According to DFT-PBEsol, FePdAs$_2$Se$_2$ in P2$_1$, #4 has a volume of 16.7 Å³ per atom.

At the DFT-PBE level, Sc4AlGaN6 in C2/m shows a volume of 10.8 Å³ per atom.

At the DFT-PBE level, ScGaN$_2$ in P3m1, #156 shows a volume of 13.2 Å³ per atom.

At the DFT (LDA) level, B2 WMo (-4.5% uniaxial strain along [111]) shows a volume of 14.9 Å³ per atom.

At the DFT-PBE level, Y$_3$Si$_6$N$_{11}$ in P4bm, #100 (+2% uniaxial strain along [001]) shows a volume of 12.3 Å³ per atom.

According to MACE-MPA-0 (machine-learned potential), MoSi$_4$C$_5$ in P3m1, #156 (+1.5% uniaxial strain along [0001]) has a volume of 11.1 Å³ per atom.

According to DFT-PBE, Sr2InSbN4 in C2/m (-0.75% biaxial strain in the (001) plane) has a volume of 14.8 Å³ per atom.

According to optB88-vdW, 1T-hafnium(IV) sulfide in P$\bar{3}$m1, #164 has a volume of 22.2 Å³ per atom.

At the RPBE level, antifluorite dicopper telluride shows a volume of 20.4 Å³ per atom.

According to DFT (LDA), germanium(IV) selenide (GeSe$_2$) in P$\bar{3}$m1, #164 has a volume of 21.4 Å³ per atom.

At the MACE-MPA-0+D3(BJ) (machine-learned potential) level, BiSbTe$_3$ in P3m1, #156 shows a volume of 32.7 Å³ per atom.

According to DFT-PBE, KBr in Pm-3m has a volume of 32.6 Å³ per atom. In experiments on KBr (Fm-3m), the volume is 35.69 Å³/atom (diffraction).

At the DFT-PBE level, EuSrSeTe in R3m, #160 (-4.5% uniaxial strain along [0001]) shows a volume of 32.5 Å³ per atom.

At the MACE-MPA-0 (machine-learned potential) level, Bi$_2$TaSbO$_8$ in Pmmm, #47 shows a volume of 14.7 Å³ per atom.

At the EAM (force field) level, TiMoCo$_4$ in F$\bar{4}$3m, #216 shows a volume of 13.1 Å³ per atom.

According to PBE+D3(BJ), TiTaS$_3$Te in P3m1, #156 has a volume of 20.1 Å³ per atom.

At the DFT-PBEsol level, Cu3Ti-type Cu$_3$Sn (-1.2% biaxial strain in the (001) plane) shows a volume of 13.8 Å³ per atom. Experiment gives unstrained Cu3Sn (Pmmn) a volume of 14.05 Å³/atom (diffraction).

According to vdW-DF-C09, t-tellurium (at 3 GPa) has a volume of 30.4 Å³ per atom. Experiment gives Te (P3121) at ambient pressure a volume of 33.99 Å³/atom (diffraction).

According to PBEsol+D3(BJ), Mg2SiO4 in Fd-3m has a volume of 9.3 Å³ per atom. Measurements on it find a volume of 9.36 Å³/atom (diffraction).

At the DFT-PBEsol level, ZnSiN2 in R3m shows a volume of 10.5 Å³ per atom.

At the CHGNet 0.3.0+D3(BJ) (machine-learned potential) level, Mo$_4$SSe$_7$ in Pm, #6 (+2% uniaxial strain along [100]) shows a volume of 19.6 Å³ per atom.

At the PW91 level, Ge$_2$HfTiO$_6$ in Amm2, #38 shows a volume of 13.5 Å³ per atom.

At the GFN1-xTB (tight binding) level, β-Si3N4 in P63/m (-1.5% biaxial strain in the (10-10) plane) shows a volume of 11.1 Å³ per atom. As measured, unstrained Si3N4 (P63/m) has a volume of 10.39 Å³/atom (200 K, diffraction).

At the MACE-MPA-0 (machine-learned potential) level, SnSiO4 in P21/c shows a volume of 10.1 Å³ per atom.